First-principles data

According to DFT (LDA), KAg2BN2 [I4/mmm] has a volume of 14.0 Å³/atom.

According to revTPSS, In2AsSb [P-4m2] has a computed E_gap of 0.00 eV. In experiments on InAs0.50Sb0.50 (alloy, zinc blende, F-43m), the band gap is 0.11 eV (film, 5 K, magneto-infrared transmission).

At the DFT-PBEsol level, rhombohedral Ba2BiTaO6 [R-3, No. 148] (remark: doubtful) shows a hole effective mass (harmonic mean over directions) of 0.418 m_e.

At the DFT-PBEsol level, 8H-zinc sulphide [P63mc, No. 186] (-0.5% biaxial strain in the (10-10) plane) shows a volume of 19.1 Å³/atom. When unstrained ZnS (8-layer polytype, P63mc) is measured, the volume is 19.71 Å³/atom (diffraction).

According to HSEsol, monoclinic Ru2GeSi [P21, No. 4] (on the lattice of Ni2GeSi) (remark: doubtful: the step to a band edge, which was taken from another method's bands, may not hold here) has a computed smallest direct gap of 0.529 eV. When unstrained RuSi0.5Ge0.5 (alloy, P213) is measured, the band gap is 0.2 eV (electrical transport).

At the MACE-MPA-0 (machine-learned potential) level, monoclinic Pt4GeSi3 [Pm, No. 6] (-1% uniaxial strain along [010]) shows an energy relative to the unstrained structure of 0.626 meV per atom and a uniaxial stress (tension positive) of -1.289 GPa.

At the DFT (LDA) level, orthorhombic Al4HfTiO10 [Amm2, No. 38] (remark: doubtful: it includes the strain energy of another functional's geometry) shows a formation energy from the elements of -3.42 eV/atom.

According to DFT-PBE, zinc-blende SiGe [F-43m] (+0.5% biaxial strain in the (001) plane) has a volume of 22.1 Å³/atom.

According to DFT-PBE, rhombohedral In2Al2P3As [R3m, No. 160] (-2.4% biaxial strain in the (0001) plane) has an electron effective mass of 0.27 m_e.

At the DFT-r2SCAN level, hexagonal CuCaP [P-62m, No. 189] shows a formation energy from the elements of -0.84 eV/atom.

At the DFT-r2SCAN level, trigonal Ag2Pb3 [P-3m1, No. 164] shows a DOS near E_F (about ±0.2 eV) of 0.437 states/eV per atom.

At the SevenNet-0 (machine-learned potential) level, trigonal Li2PbMgP2O8 [P-3, No. 147] shows a formation energy from the elements of -2.35 eV/atom.